crystal	symmetry	method	remark	result	lab value
K2WCl6 (potassium hexachlorotungstate(IV))	No. 139	r2SCAN+rVV10	-	site magnetic moment (max.) 1.16 Bohr magnetons; μ_0M_s 0.00 T; magnetic energy difference ΔE = E_other − EFM (lowest-energy other order) -5 meV per magnetic atom	-
CrFeO6W	No. 65	DFT-PBE	-	site magnetic moment (max.) 3.58 Bohr magnetons; μ_0M_s 0.00 T; magnetic energy difference ΔE = E_other − EFM (lowest-energy other order) -143 meV per magnetic atom	-
AsCl5Mn4	No. 2	r2SCAN+U+rVV10	-	site magnetic moment (max.) 4.45 Bohr magnetons; μ_0M_s 0.00 T; magnetic energy difference ΔE = E_other − EFM (lowest-energy other order) -45.2 meV per magnetic atom	-
EuIn2	No. 164	DFT-PBE	-	site magnetic moment (max.) 6.88 Bohr magnetons; μ_0M_s 0.98 T; unsigned degree of spin polarisation at EF 31 %; magnetic energy difference ΔE = E_other − EFM (lowest-energy other order) 3 meV per magnetic atom	-
Co2NaO4	No. 12	DFT-r2SCAN	the magnetic order is undecided	site magnetic moment (max.) 0.39 Bohr magnetons; μ_0M_s 0.00 T; unsigned degree of spin polarisation at EF 0.0 %; magnetic energy difference ΔE = E_other − EFM (lowest-energy other order) -1 meV per magnetic atom	Na0.5CoO2 (alloy, Pmmn): ordered moment = 0.34 μB (for Co, Co1 site (larger moment), low temperature, neutron diffraction)
Cu2Ni3O8	No. 166	r2SCAN+U	the magnetic order is undecided	site magnetic moment (max.) 0.57 Bohr magnetons; μ_0M_s 0.10 T; unsigned degree of spin polarisation at EF 35 %	-
grattarolaite (Fe3O3(PO4))	R3m	DFT-PBE	-	site magnetic moment (max.) 3.46 Bohr magnetons; μ_0M_s 0.00 T; magnetic energy difference ΔE = E_other − EFM (lowest-energy other order) -370 meV per magnetic atom	ordered moment = 4.14 μB (rhombohedral, for Fe, neutron powder diffraction)
CaLaCrO4	Aem2	DFT-PBE	-	site magnetic moment (max.) 2.17 Bohr magnetons; μ_0M_s 0.00 T; magnetic energy difference ΔE = E_other − EFM (lowest-energy other order) -141 meV per magnetic atom	-